beta-SnSe, +1.5% biaxial strain parallel to (001) by rVV10 → elastic strain energy 2.191 meV/atom, mean in-plane stress σ_∥ (positive = tensile) 0.808 GPa
Ir2MnTa [#47], -0.75% biaxial strain parallel to (001) by DFT-r2SCAN (remark: not the ground state) → magnetic moment per atom 0.10 μ_B/atom
chalcopyrite InAgTe2 by PET-OMAD-S+D3(BJ) (machine-learned potential) → average volume per atom 31.9 A^3/atom [lab value: volume = 33.02 Å³/atom (diffraction)]
SnS [#187] by vdW-DF-cx → density of states within about 0.2 eV of the Fermi energy 0.253 states/eV per atom, average v_F 6.577 10⁵ m/s, G_Hill 16.59 GPa, Young's modulus (Voigt–Reuss–Hill average) 44.96 GPa, single-crystal elastic constant C11 54.07 GPa, single-crystal elastic constant C12 38.18 GPa [lab value: SnS (Pnma): shear modulus = 23.1 GPa (at room temperature, from the speeds of sound, on a sintered polycrystal), Young's modulus = 39.6 GPa (ultrasonic pulse echo)]
C12H10I2CdN2O4 [P-1] by rVV10 → minimum optical phonon frequency ω_min at the Γ point (imaginary modes negative) 29.03 cm⁻¹
Ga3In3PSb5 [#25] by DFT-r2SCAN → optical extinction coefficient at a wavelength of 193 nm 2.308
C10H14N4NiO10 [P-1] by DFT-HSE06 → magnetic moment per atom 0.05 μ_B/atom
SnOs2Zr [#225] by DFT (LDA) (remark: doubtful: the gap is so narrow that the bands may be inverted) → orientationally averaged effective hole mass (harmonic average) 0.124 m0
hexagonal close-packed Ti, -0.5% biaxial strain parallel to (11-20) by PET-OMat-S (machine-learned potential) → average volume per atom 17.2 A^3/atom [lab value: unstrained Ti (P63/mmc): volume = 17.64 Å³/atom (diffraction)]
HfWSSe2Te [#156] by DFT-HSE06 → density of states within about 0.4 eV of the Fermi energy 0.169 states/eV per atom
Al2MgSe2Te2 [#5] by DFT-PBEsol → computed E_g (direct) 1.903 eV
Cs2SiS3 [#12], uniaxial ε_[100] = +3%, ε_⊥ = 0 by DFT-r2SCAN → elastic strain energy 2.386 meV/atom, uniaxial normal stress (compression negative) 0.800 GPa
GaSb [#205], -1.6% biaxial strain parallel to (111) by DFT-r2SCAN → density of states within about 0.4 eV of the Fermi energy 0.143 states/eV per atom, elastic strain energy 5.234 meV/atom, mean in-plane stress σ_∥ (positive = tensile) -1.944 GPa
Ga4AlBAs6 [P3m1], +2% biaxial strain in the (11-20) plane, other dimensions held by DFT-HSE06 → average nearest-neighbor distance 2.378 Å, d_min(Ga–first shell) 2.444 Å, longest center-to-vertex distance in the Ga coordination polyhedron 2.503 Å
2H-NiBaO3, +2% biaxial strain parallel to (11-20) by DFT-HSE06 (remark: doubtful) → orientationally averaged effective hole mass (harmonic average) 2.530 m0
Mo2WS2Te4 [#156], uniaxial [11-20] strain of +2% by r2SCAN+D3(BJ) → average volume per atom 23.6 A^3/atom